First-principles data

GGA-PBEsol run on hexagonal TiRuAl2 [P-6m2, No. 187] finished: V/N = 15.0 Å^3/atom
r²SCAN run on cubic V3In [Pm-3n, No. 223] finished: V/N = 15.1 Å^3/atom
OFR2 run on L12 TiPd3, -0.75% biaxial strain in the (111) plane finished: V/N = 14.4 Å^3/atom; vs experimental value: unstrained TiPd3 (Pm-3m): volume 13.94 Å³/atom (diffraction)
GGA-PBEsol run on monoclinic AcY2Tl3Te6 [C2/m, No. 12] finished: V/N = 34.7 Å^3/atom